| compound | space group | theory | E_f [eV per atom] | measured |
|---|---|---|---|---|
| TlCu14In7Ga6O28 | P-3, no. 147 | r2SCANh | -1.34 | - |
| MgZn3 | P63/mmc | r²SCAN | -0.06 | - |
| Mn4(As3O6)(OH)5 | P-1, no. 2 | r2SCAN+U+rVV10 | -1.52 | - |
| GeI2 (germanium diiodide) | P63/m, no. 176 | r2SCAN+rVV10 | -0.21 | GeI2 (P-3m1): formation enthalpy -77.83 kJ/mol (powder, 298 K, solution calorimetry) |
| Mg3Be8Al6Ge2N16 | P-3m1, no. 164 | r²SCAN | -1.16 | - |
| CsScHf3N5 | P2/m, no. 10 | r2SCAN+rVV10 | -1.80 | - |
| KCaV3O9 | P-6c2, no. 188 | r²SCAN | -2.71 | - |
| Ni3Cu2Ga5 | P4/mmm, no. 123 | r²SCAN | -0.22 | - |